calcite-type gallium borate / hybrid DFT (HSE06) / calculated band gap 6.26 eV
Ta₂SiB₂ [Cmcm], NM calculation / r2SCAN+rVV10 / D_calc 11.28 g/cm^3 / cohesive energy of the solid 7.33 eV atom⁻¹ / DOS at the Fermi level 0.38 per eV per atom
Fe15Ge13 [R-3m] / DFT (r2SCAN) (remark: the magnetic order is undecided) / maximum local magnetic moment 2.40 Bohr magnetons / μ_0M_s 0.20 T / absolute value of the spin polarization at EF 8 % / min(E_non-FM) − EFM -15 meV per magnetic atom
half-Heusler TiNiGe [F-43m] / DFT (r2SCAN) / D_calc 6.71 g/cm^3 / energy relative to competing phases -140 meV/atom / cohesive energy of the solid 5.15 eV atom⁻¹; vs measured: TiNiGe (NiTiSi type, Pnma): density 7.11 g/cm³ (293 K, X-ray density, X-ray diffraction)
antifluorite sodium sulfide [Fm3̄m] / DFT (r2SCAN) / D_calc 1.88 g/cm^3 / energy relative to competing phases -602 meV/atom / cohesive energy of the solid 2.98 eV atom⁻¹; vs measured: density 1.856 g/cm³ (C1), cohesive energy 2.94 eV per atom (heats of formation)
Mg2GaB3 [P-3m1], (0001) surface / DFT (r2SCAN) / surface energy per unit area 1.05 J m⁻²
cadmium sulfate (CdSO₄) [I4₁/amd] / DFT (r2SCAN) / formation enthalpy -1.49 eV atom⁻¹; vs measured: CdSO4 (Pmn21): formation enthalpy -933.2 kJ/mol (powder, standard thermochemical table)
ZnTe:Li,Al ([Li] = 10^20.4 cm⁻³, [Al] = 10^20.2 cm⁻³) grown at 1000 °C with anion share 0.95 / VASP (PBEsol with hybrid band edges) / log10 of the free hole concentration p in cm⁻³ 18.45 / acceptor ionization energy 0.0447 eV / common logarithm of the solubility per cubic centimeter 21.12 / chemical-potential supersaturation -0.148 eV
Ba–S in Al15Ga21N36 / HSE06 configuration-coordinate curves (equal parabolas), with PBE+U band edges corrected to HSE06 / nonradiative hole capture barrier 0.344 eV
Ca₂(PO₄)I [Pbcm] / DFT (r2SCAN) / self-trapping energy for holes 0.48 eV / hole polaron level depth (ε_pol − E_VBM) 1.58 eV
delafossite YCuO₂ [R3̄m] / a learned potential, on slabs that it relaxed and DFT didn't / mean surface energy γ of the equilibrium morphology (slabs relaxed by ML force field, not by DFT) 0.99 J m⁻² / fractional contribution of the dominant facet family to the Wulff surface area, using MLFF-relaxed rather than DFT-relaxed slabs 86 % / equilibrium morphology flatness from MLFF-optimised slabs without DFT re-optimisation 1 / elongation of the Wulff construction from slabs optimized with a machine learning interatomic potential but not with DFT 1.5 / Wulff particle sphericity Ψ (surface slabs relaxed by a machine-learning force field, not DFT) 0.84
AsTeI [P3m1] / r2SCAN+rVV10 / mean atomic volume 32.0 Å³/atom